{"compound": "Hf3Zn", "space_group": "P4/mmm", "method": "r2SCAN", "atomic volume [Å^3/atom]": 20.2}
{"compound": "Ga2Al2P3Bi", "space_group": "P3m1", "method": "PET-OMAD-S (machine-learned potential)", "remark": "without LO-TO splitting", "highest phonon wavenumber at q = 0 (without LO–TO splitting) [cm^-1]": 422}
{"compound": "PtNiGeSi", "space_group": "Pmn21", "method": "MACE-MPA-0 (machine-learned potential)", "remark": "without LO-TO splitting", "highest phonon wavenumber at q = 0 (without LO–TO splitting) [cm^-1]": 403}
{"compound": "RhAl3", "space_group": "Pm-3n", "method": "MS-B86bl", "remark": "doubtful: it includes the strain energy of another functional's geometry", "total energy with respect to the P63/mmc structure [meV atom⁻¹]": 28.35}
{"compound": "CuY3N", "space_group": "Pm-3m", "method": "PBEsol", "lowest optical phonon frequency at Γ (imaginary shown as negative) [cm^-1]": 63.79}
{"compound": "Ta2O5", "space_group": "C2/m", "system": "+2% (100) biaxial strain", "method": "r2SCAN", "atomic volume [Å^3/atom]": 18.0, "observed": "unstrained Ta2O5 (Pmmm): volume 12.73 Å³/atom (diffraction)"}
{"compound": "RuRh2Al3", "space_group": "P4/mmm", "method": "PBEsol", "average DOS within approximately ±0.2 eV of the Fermi level [states/eV per atom]": 0.270, "G_H [GPa]": 122.9, "Young's modulus E in the Hill approximation [GPa]": 309.5, "C11 [GPa]": 376.5, "C12 [GPa]": 131.4, "C13 [GPa]": 134.0}
{"compound": "LiTaIrIn", "space_group": "F-43m", "method": "r2SCAN", "theoretical density [g/cm^3]": 13.02, "average nearest-neighbor distance [Å]": 2.737, "lattice constant a [Å]": 6.321, "average In-site bond length (8 nearest neighbors) [Å]": 2.737}
{"compound": "Mg3Zn2S5", "space_group": "C2/m", "method": "r2SCANh", "computed band gap [eV]": 2.32}
{"compound": "Li2ZrGeN2O2", "space_group": "Pmm2", "method": "MACE-MPA-0 (machine-learned potential)", "highest zone-center phonon frequency of the computed cell [cm^-1]": 570.6}
{"compound": "ZrCoNiZn", "space_group": "F-43m", "system": "+1% uniaxial strain along [111]", "method": "r2SCAN", "remark": "without LO-TO splitting", "highest phonon wavenumber at q = 0 (without LO–TO splitting) [cm^-1]": 235}
{"compound": "HfSc2Au", "space_group": "P4/mmm", "method": "r2SCAN", "lowest optical phonon frequency at Γ (imaginary shown as negative) [cm^-1]": 78.17}